DFT results

| Crystal | Symmetry | System | Method | Average volume per atom [Å3/atom] | observed |
|---|---|---|---|---|---|
| intermetallic Ag₃Cu₃AlSn | Pm | +2.4% (001) biaxial strain | r²SCAN | 15.8 | - |
| HgZn₃Se₄ (mercury zinc selenide) | P3m1 | - | PET-OMat-S+D3(BJ) (machine-learned potential) | 24.3 | - |
| InP (indium phosphide) | R-3m | at 12 GPa | GFN1-xTB (tight binding) | 23.7 | InP (F-43m) at ambient pressure: volume 25.03 Å³/atom (diffraction) |
| SrCuP (strontium copper phosphide) | P6₃/mmc | - | LDA | 19.5 | - |
| intermetallic Fe₆GaSn | P-6m2 | ferromagnetic (0001) sheets with alternating magnetization | GGA-PBEsol | 12.2 | - |
| Ge₃C | P3m1 | - | LDA | 16.9 | - |
| RbBrF₆ | R-3 | - | vdW-DF-C09 | 15.3 | - |
| intermetallic CuAl | P-6m2 | - | GGA-PBE | 13.7 | CuAl (C2/m): volume 14.03 Å³/atom (diffraction) |
| NiNbS4 | P-6m2 | -1.2% biaxial strain in the (0001) plane | PBE+D3(BJ) | 17.3 | - |
| intermetallic AgCu₂Sn | F-43m | - | r²SCAN | 15.8 | - |
| Mg₂ZnO₃ (magnesium zinc oxide) | Pmmm | at 1.5 GPa | rigid-ion Morse (force field) | 9.3 | - |
| GeSi5 | I-4m2 | at 2 GPa | GFN1-xTB (tight binding) | 21.8 | - |
| 1T-HfSe₂ | P-3m1 | - | LDA | 23.2 | - |
| Ga₅P₃As₂ | R3m | - | PET-OMat-S (machine-learned potential) | 22.0 | - |
| ZnSiN₂ | R3m | - | MACE-MPA-0 (machine-learned potential) | 10.9 | - |
| AlB6N6As | Fmm2 | - | LDA | 10.4 | - |